Measurements on YF3 (Pnma) find a static permittivity of 9.723 (along b, 295 K, polarized infrared reflectance). YF3 (Pm-3m) was studied in PBE, where its static permittivity equals 6.3.
anti-Ruddlesden-Popper Ba4Sb2O was studied in HSE06@PBE, where its computed smallest direct gap equals 1.158 eV.
Within PBE, HfGeSi4N8 (Pm) is found to have a hole mass (harmonic mean over directions) of 1.219 m_e, a shear modulus (Hill average) of 61.08 GPa, a Young's modulus (Hill average) of 165.7 GPa, a Poisson's ratio (Hill average) of 0.357 and a longitudinal speed of sound in a polycrystal of 7.632 km/s.
In experiments on ZnSb (Pbca) at ambient pressure, the volume is 24.41 Å³/atom (diffraction). orthorhombic ZnSb (Pbca) (2 GPa) was studied in PET-OMat-S (machine-learned potential), where its volume equals 24.3 Å³ per atom.
In2Ag3Sn2 (C2/m) was studied in PBE, where its shortest distance from Ag to its first shell of neighbours equals 2.930 Å and its longest distance from Ag to its first shell of neighbours equals 2.986 Å.
Experimentally, Mg2Ge (Fm-3m) has a band gap of 0.57 eV (0 K, indirect). cubic Mg2Ge was studied in LDA, where its computed band gap equals 0.30 eV.
anatase TiO2 (-3% equibiaxial strain in (100), other strain components zero) was studied in PBEsol, where its lowest optical phonon at the zone centre (negative if imaginary) equals 92.05 cm⁻¹.
TiNbAs2Cl2 (P2/m) was studied in SevenNet-l3i5 (machine-learned potential), where its energy of formation equals -0.84 eV per atom.
ScNi5 (P6/mmm) (ε_[0001] = -1.6%, uniaxial) was studied in PBEsol, where its density of states within about 0.2 eV of the Fermi level equals 0.975 states/eV per atom, its spin polarisation near the Fermi level equals -30.89 % and its largest spin moment on one atom equals 0.387 μB.
Ni3Al5 (P4/mmm) (biaxial ε∥ = -2%, (001) plane) was studied in LDA (remark: doubtful: the k-mesh, or the interpolation on it, may be too coarse), where its density of states within about 0.2 eV of the Fermi level equals 0.273 states/eV per atom.
Within r2SCAN+rVV10, GeSiCSn (Pmn2_1) (ε_[001] = -2%, uniaxial) is found to have a computed band gap of 0.38 eV.
InGaAl4N6 (P3m1) was studied in HSE06@PBE, where its computed smallest direct gap equals 2.613 eV.
Within PBEsol, CoIrNi2Si4 (Pm) is found to have a mean distance from the Ir site to its 10 nearest neighbours of 2.543 Å.
SnWO5 (Amm2) was studied in r²SCAN, where its computed smallest direct gap equals 0.746 eV.
Within PET-MAD-S 1.6 (machine-learned potential), ThGeTe (I4/mmm) is found to have an energy of formation of -1.19 eV per atom.
Se (Pmma) (+1.5% equibiaxial strain in (010), other strain components zero) was studied in PBEsol, where its density of states within about 0.2 eV of the Fermi level equals 0.523 states/eV per atom and its mean in-plane stress, positive in tension equals 1.579 GPa.
A sheet of SnGe5S3Se3 was studied in PBEsol (remark: doubtful: the k-points may have missed a band edge, or a crossing of bands), where its computed band gap equals 1.09 eV.
Within AM05, β-tridymite SiO2 (P63/mmc) (-2.4% biaxial strain in the (0001) plane) is found to have a hole mass (harmonic mean over directions) of 1.351 m_e.
Within HSEsol, Cd4Se3Te (Cm) is found to have a computed band gap of 1.29 eV.
Within PBEsol, HTT La2NiO4 is found to have an energy of formation of -2.70 eV per atom.
Within PBE, In3PSb2 (I-4m2) (biaxial ε∥ = +0.5%, (001) plane) is found to have a strain normal to the (001) plane of -0.519 %.
Cs2PbSnF6 (P4/mmm) was studied in r²SCAN, where its lattice constant a equals 4.789 Å, its lattice constant c equals 9.549 Å, its density equals 5.351 g/cm³ and its mean distance to the nearest neighbour equals 2.570 Å.
Within r²SCAN, Fe3CoB4 (Pm) (ε_[001] = +1%, uniaxial) is found to have a computed band gap of 0.00 eV.
As measured, CoNi3 (alloy, Fm-3m) has an ordered moment of 1.9 μB (for Co, neutron diffuse scattering). L12 CoNi3 (Pm-3m) was studied in WC, where its density of states within about 0.2 eV of the Fermi level equals 1.489 states/eV per atom, its mean Fermi velocity equals 2.387 10⁵ m/s, its spin polarisation near the Fermi level equals -80.01 % and its largest spin moment on one atom equals 1.714 μB.